DFT results

crystal, symmetry, case, theory, remark, result, lab value
Fe2PtNi9 intermetallic, "P4/mmm, No. 123", -, EAM (force field), without LO-TO splitting, highest zone-center phonon frequency 309 cm-1, -
cadmium zinc selenide (CdZnSe2), "P3m1, No. 156", -, GGA-PBEsol, -, transverse speed of sound in a polycrystal 1.886 km/s; elastic Debye temperature 215.1 K, -
NbTeF2, "P4/mmm, No. 123", -, GGA-PBEsol, -, formation energy -1.77 eV/atom, -
Nb4CN3, "Cmmm, No. 65", +1.5% shear deformation between [001] and [100], LAK, -, density of states within about 0.2 eV of the Fermi level 0.363 states/eV per atom, -
half-Heusler MnPtSn, F-43m, +2% biaxial strain in the (111) plane, GGA-PBEsol, -, "density of states within about 0.2 eV of the Fermi level 0.624 states/eV per atom; mean Fermi velocity 5.051 10⁵ m/s; spin polarisation near the Fermi level -21.72 %; largest spin moment on one atom 3.661 μB; energy relative to the unstrained cell 6.178 meV/atom; mean in-plane stress, positive in tension 2.760 GPa", "unstrained MnPtSn (cubic half-Heusler, F-43m): ordered moment 3.52 μB (for Mn, 2 K, powder neutron diffraction)"
FeCo2Pt intermetallic, "Fm-3m, No. 225", at the lattice parameters of FeCo2Ge, DFT-LDA, -, net magnetic moment 1.43 μB/atom, -
AlSn intermetallic, "P-6m2, No. 187", [0001] axis strained uniaxially by -3%, GGA-PBE, without LO-TO splitting, highest zone-center phonon frequency 227 cm-1, -
Ge2ZrTiO6, "Pmm2, No. 25", -, GGA-PBEsol, doubtful, hole mass (harmonic mean over directions) 0.636 m_e, -
hafnium zirconium titanium nitride (HfZrTiN3), "P3m1, No. 156", +3% biaxial strain parallel to (0001), GGA-PBEsol, "doubtful: the k-mesh, or the interpolation on it, may be too coarse", density of states within about 0.2 eV of the Fermi level 0.354 states/eV per atom, -
B2 AuZn, -, +1% biaxial strain parallel to (001), PET-MAD-S 1.6 (machine-learned potential), -, "energy relative to the unstrained cell 0.196 meV/atom; mean in-plane stress, positive in tension 0.218 GPa", -
HfPd2Te4Se2, "P3m1, No. 156", -1.6% biaxial strain parallel to (0001), vdW-DF-cx, -, density of states within about 0.2 eV of the Fermi level 0.494 states/eV per atom, -
Fe2Co2Pd3Ni, P2/m, +1.6% biaxial strain in the (001) plane, WC, -, density of states within about 0.2 eV of the Fermi level 0.950 states/eV per atom; spin polarisation near the Fermi level -69.27 %; largest spin moment on one atom 2.997 μB, -
calcium silver arsenide (CaAgAs), "P63/mmc, No. 194", -, GGA-PBE, -, volume 22.9 Å³/atom, CaAgAs (P-62m): volume 21.32 Å³/atom (diffraction)
AlB5N3P3, "Cm, No. 8", -0.8% biaxial strain parallel to (001), PBE+D3(BJ), -, "energy relative to the unstrained cell 1.244 meV/atom; mean in-plane stress, positive in tension -2.007 GPa", -
TiSi4C5, "R3m, No. 160", -, GGA-PBE, -, hole mass (harmonic mean over directions) 0.784 m_e, -
lead indium niobium oxide (Pb2InNbO6), "P4/mmm, No. 123", -, MACE-MPA-0 (machine-learned potential), -, volume 14.4 Å³/atom, -
HfWO5, I4mm, -, PET-OMat-S+D3(BJ) (machine-learned potential), without LO-TO splitting, highest zone-center phonon frequency 1003 cm-1, -
TaWMo, P3m1, -, GGA-PBE, -, volume 17.2 Å³/atom, -
inverse perovskite Ba3PbO, Pm-3m, -1.6% biaxial strain in the (001) plane, GGA-PBEsol, -, volume 31.4 Å³/atom, unstrained Ba3PbO (Pm-3m): volume 32.54 Å³/atom (diffraction)
tungsten molybdenum oxide (WMoO6), "Amm2, No. 38", +3.6% shear deformation between [100] and [010], GGA-PBEsol, -, energy relative to the unstrained cell 3.494 meV/atom; shear stress 2.222 GPa, -
Mg2AsI, R3m, -, GGA-PBEsol, -, elastic constant C33 27.61 GPa; elastic constant C44 5.55 GPa, -
Zn3InGaO6, R3m, +1% uniaxial strain along [0001], GGA-PBE, doubtful: the differences between the cells may be largely numerical noise or rounding, hole mass (harmonic mean over directions) 0.890 m_e, -
CuAu-ordered AlGaAs2, "P-4m2, No. 115", +3% biaxial strain parallel to (110), GGA-PBEsol, -, volume 23.5 Å³/atom, -
cuprite Cu2O, -, [111] axis strained uniaxially by +3%, GGA-PBEsol, -, volume 12.8 Å³/atom, unstrained Cu2O (Pn-3m): volume 12.96 Å³/atom (diffraction)